formula	space group	system	theory	remark	result	measured
Hf2CoAl3	P63/mmc	-	DFT-HSE06	-	electronic DOS in a window of about ±0.4 eV centered on the Fermi energy 0.436 states/eV per atom; spin polarisation near the Fermi level 15.15 %; highest spin magnetic moment among all atomic sites 1.725 Bohr magnetons	-
Au	C2/m	(110) surface, 9.9 Å film	vdW-DF-cx	-	electronic DOS in a window of about ±0.4 eV centered on the Fermi energy 0.294 states/eV per atom	-
LaAu5Ga2Sn	P4/mmm, #123	Cu_Ga, 1 of 8 replaced	DFT-r2SCAN	-	electronic DOS in a window of about ±0.4 eV centered on the Fermi energy 0.390 states/eV per atom	-
manganese distannide (MnSn2)	I4/mcm, #140	-	DFT-r2SCAN	-	electronic DOS in a window of about ±0.4 eV centered on the Fermi energy 0.506 states/eV per atom; spin polarisation near the Fermi level -18.77 %; highest spin magnetic moment among all atomic sites 2.909 Bohr magnetons	ordered moment = 2.33 μB (for Mn, neutron diffraction)
Ca3Pd2Au	Cmmm, #65	C_i^{0}, 24-atom supercell	DFT-HSE06	doubtful: a missing or small moment may come from starting with too little spin, or none	electronic DOS in a window of about ±0.4 eV centered on the Fermi energy 0.313 states/eV per atom	-
RuNi3Si8	Fmmm	-	optB88-vdW	-	electronic DOS in a window of about ±0.4 eV centered on the Fermi energy 0.228 states/eV per atom	-
PtTa2Se6	-	Pt_Se^{0} (site 2 of 3) in a sheet, 27-atom supercell	DFT-HSE06	-	electronic DOS in a window of about ±0.4 eV centered on the Fermi energy 0.119 states/eV per atom	-
L12 TaCo3	Pm-3m	Ag substituting for Co, 1 in 24	optB86b-vdW	-	electronic DOS in a window of about ±0.4 eV centered on the Fermi energy 1.037 states/eV per atom	-
LaYAuSi3	Fmmm, #69	Si_Au^{0}, 24-atom supercell	r2SCAN+SOC	-	electronic DOS in a window of about ±0.4 eV centered on the Fermi energy 0.334 states/eV per atom	-
Si2GeSn	R-3m, #166	-	optB88-vdW	-	electronic DOS in a window of about ±0.4 eV centered on the Fermi energy 0.060 states/eV per atom	-
ZrCuGe	I4/mmm	Si substituting for Ge, 1 in 10	DFT-PBEsol	-	electronic DOS in a window of about ±0.4 eV centered on the Fermi energy 0.341 states/eV per atom	-
Zr3S3Se2Te	P3m1, #156	P_Se (site 2 of 2), x_P = 7.14%	r2SCAN+D3(BJ)	-	electronic DOS in a window of about ±0.4 eV centered on the Fermi energy 0.166 states/eV per atom	-
Sc4FeRh3	I4/mmm, #139	V_Fe^{0}, 32-atom supercell	DFT-HSE06	-	electronic DOS in a window of about ±0.4 eV centered on the Fermi energy 0.279 states/eV per atom	-
Sc2PdCuAl4	Amm2, #38	Nb_Sc (next to 10 Al and 3 Cu), 1 of 8 replaced	DFT-HSE06	-	electronic DOS in a window of about ±0.4 eV centered on the Fermi energy 0.284 states/eV per atom	-
Y2RhAl8	P4/mmm, #123	He_i^{0}, 33-atom supercell	DFT-PBEsol	-	electronic DOS in a window of about ±0.4 eV centered on the Fermi energy 0.284 states/eV per atom	-
Co5CuAl6	Cmmm, #65	V_Al^{0} (next to 6 Al, 6 Co and 2 Cu), 36-atom supercell	DFT-HSE06	-	electronic DOS in a window of about ±0.4 eV centered on the Fermi energy 0.274 states/eV per atom; spin polarisation near the Fermi level -1.35 %; total magnetization of the cell 13.25 Bohr magnetons; highest spin magnetic moment among all atomic sites 1.412 Bohr magnetons	-
HfNb2Mo3	P4/mmm, #123	Sc_Nb, 1 of 8 replaced	DFT-r2SCAN	-	electronic DOS in a window of about ±0.4 eV centered on the Fermi energy 1.097 states/eV per atom	-
BaCaIr2N2	P-4m2	Sr substituting for Ca, 1 in 4	DFT-r2SCAN	-	electronic DOS in a window of about ±0.4 eV centered on the Fermi energy 0.277 states/eV per atom	-
Pt2Si3	P6_3/mmc, #194	Pb_Pt, 1 of 12 replaced	rev-vdW-DF2	-	electronic DOS in a window of about ±0.4 eV centered on the Fermi energy 0.299 states/eV per atom	-
NiAgAl2	P4/mmm, #123	Co_Ni, 1 of 8 replaced	DFT-PBEsol	doubtful	electronic DOS in a window of about ±0.4 eV centered on the Fermi energy 0.311 states/eV per atom	-
CdSn4Te5	I4/mmm, #139	-	MS-B86bl	-	electronic DOS in a window of about ±0.4 eV centered on the Fermi energy 0.150 states/eV per atom	-
Mg6In2N	P4/mmm	Al substituting for In, 1 in 8	r2SCAN+D3(BJ)	-	electronic DOS in a window of about ±0.4 eV centered on the Fermi energy 0.289 states/eV per atom	-
ScZr9In2	P4/mmm, #123	-	rSCAN	-	electronic DOS in a window of about ±0.4 eV centered on the Fermi energy 1.059 states/eV per atom	-
Sc4AuZnGa2	R-3m, #166	Sc_Au^{0}, 32-atom supercell	DFT-HSE06	-	electronic DOS in a window of about ±0.4 eV centered on the Fermi energy 0.611 states/eV per atom	-
Ca4YSe5	I4/mmm, #139	V_Ca^{0} (site 1 of 2), 30-atom supercell	DFT-PBEsol	-	electronic DOS in a window of about ±0.4 eV centered on the Fermi energy 0.095 states/eV per atom	-
Nb14WPt	Cmmm, #65	-	r2SCAN+D3(BJ)	-	electronic DOS in a window of about ±0.4 eV centered on the Fermi energy 0.967 states/eV per atom	-
Pd4Ag5	C2/m, #12	In_Pd (next to 8 Ag and 4 Pd), 1 of 16 replaced	DFT-r2SCAN	-	electronic DOS in a window of about ±0.4 eV centered on the Fermi energy 0.327 states/eV per atom	-
Mo2CoNi	P4/mmm, #123	V_Ni^{0}, 32-atom supercell	DFT-PBEsol	-	electronic DOS in a window of about ±0.4 eV centered on the Fermi energy 0.923 states/eV per atom; spin polarisation near the Fermi level 2.39 %; total magnetization of the cell 1.657 Bohr magnetons; highest spin magnetic moment among all atomic sites 0.234 Bohr magnetons	-
VTi3C3N	R3m, #160	As_N, 1 of 4 replaced	DFT-r2SCAN	-	electronic DOS in a window of about ±0.4 eV centered on the Fermi energy 0.320 states/eV per atom	-
Ba2Ag4SnGe3	P-4m2, #115	V_Ag^{0} (site 2 of 3), 40-atom supercell	DFT-HSE06	-	electronic DOS in a window of about ±0.4 eV centered on the Fermi energy 0.443 states/eV per atom	-
ZrMoS2Te2	P3m1, #156	-	DFT-HSE06	-	electronic DOS in a window of about ±0.4 eV centered on the Fermi energy 0.206 states/eV per atom	-
B2 RuAl	Pm-3m	Sb substituting for Al, 25% Sb	DFT-r2SCAN	-	electronic DOS in a window of about ±0.4 eV centered on the Fermi energy 0.439 states/eV per atom	-